Simulation summary

Crystal  Symmetry  System  Theory  Remark  Result  expt.
tristrontium tungstate  Fm-3m, cubic  at a pressure of 3 GPa  PET-MAD-S 1.6 (machine-learned potential)  -  mean atomic volume 14.9 A^3/atom  -
Ba2Au2Zn  C2/m, monoclinic  biaxial ε∥ = -1.6%, (001) plane  HSE03  -  computed bandgap energy 0.00 eV  -
U2Nb  P6/mmm  -  HSE06  -  computed bandgap energy 0.00 eV  -
W3Mo2N5  Cm, monoclinic  -  r²SCAN  -  unit cell dimension a 12.51 Å; cell parameter along the b axis 2.865 Å; lattice parameter c 5.738 Å; calculated density 13.23 g/cm3; mean nearest-neighbor separation 2.166 Å; cell angle beta (conventional cell) 96.89 °  -
TaNbNi  Fmmm, orthorhombic  -  PBEsol  -  bulk modulus K 221 GPa  -
Ti2Rh2ZnCu  C2/m, monoclinic  -  LDA  doubtful: it includes the strain energy of another functional's geometry  formation energy -0.51 eV atom⁻¹  -
Cs3O4F  I4/mmm, tetragonal  -  SevenNet-0 (machine-learned potential)  -  formation energy -1.32 eV atom⁻¹  -
antimony arsenide  Imm2, orthorhombic  -  r2SCAN+rVV10  -  computed bandgap energy 0.00 eV  SbAs (R3m): band gap 0 eV (metallic, no gap)
La2Ni2In  P4/mbm  +3.6% biaxial strain in the (100) plane  MACE-MPA-0 (machine-learned potential)  -  mean atomic volume 23.5 A^3/atom  -
manganese aluminum boride MAB phase  -  -  LDA  -  computed bandgap energy 0.00 eV  band gap 0 eV (metallic, no gap)
Ba2AuO2F  R-3m  -  PBEsol  without LO-TO splitting  highest-frequency Γ mode without LO–TO splitting 593 cm⁻¹  -
face-centered cubic gold  -  biaxial ε∥ = -0.75%, (111) plane  EAM (force field)  -  E_strain 1.220 meV atom⁻¹; average in-plane normal stress (+ tensile, − compressive) -1.559 GPa  -
CaNi2As2  P4/nmm, tetragonal  biaxial ε∥ = -4.5%, (001) plane  r²SCAN  doubtful: the k-mesh, or the interpolation on it, may be too coarse  average DOS within approximately ±0.2 eV of the Fermi level 0.544 states/eV per atom  -
GaB3N2P2  -  2D sheet, -1% in-plane uniaxial strain perpendicular to the shortest lattice vector  WC  -  E_vac − E_CBM 3.51 eV  -
BaCuMnTe3  P21/m, monoclinic  -  HSE06  -  computed bandgap energy 0.00 eV  -
Ti5S4Se6  Cm, monoclinic  Cm-ordered, unlike-pair fraction 47%  SevenNet-l3i5 (machine-learned potential)  doubtful: it includes the strain energy of another functional's geometry  energy relative to the C2/m ordering with 53% unlike pairs -5.477 meV atom⁻¹  -
MoCrSb4  Cm, monoclinic  biaxial ε∥ = +2.4%, (001) plane  r²SCAN  -  mean atomic volume 22.6 A^3/atom  -
Ba2TiSnO6  Pmm2, orthorhombic  -  HSE06  -  mean atomic volume 13.4 A^3/atom  -
Ba4SSe3  Cmmm, orthorhombic  -  TM  -  formation energy -2.17 eV atom⁻¹  -
C10H6B2F4N4  C2/m, monoclinic  -  HSE06+D3(BJ)  -  min. optical phonon freq. at Γ (imag. as negative) 49.49 cm⁻¹  -
Mg4RhPd2Ag  R-3m, rhombohedral  biaxial ε∥ = +3%, (0001) plane  r²SCAN  -  average DOS within approximately ±0.2 eV of the Fermi level 0.412 states/eV per atom; E_strain 17.65 meV atom⁻¹; average in-plane normal stress (+ tensile, − compressive) 5.690 GPa  -
BaPd2Sb2  I4/mmm, tetragonal  -  LDA  -  average DOS within approximately ±0.2 eV of the Fermi level 0.398 states/eV per atom  -
BaPbTe2  P4/mmm, tetragonal  -  PBEsol  -  VRH shear modulus G 18.25 GPa; aggregate Young's modulus Y (VRH) 47.02 GPa; single-crystal elastic constant C11 63.90 GPa; single-crystal elastic constant C12 39.81 GPa; single-crystal elastic constant C13 8.70 GPa  -
NbWMoSe6  Cm, monoclinic  -  rVV10  -  computed bandgap energy 0.00 eV  -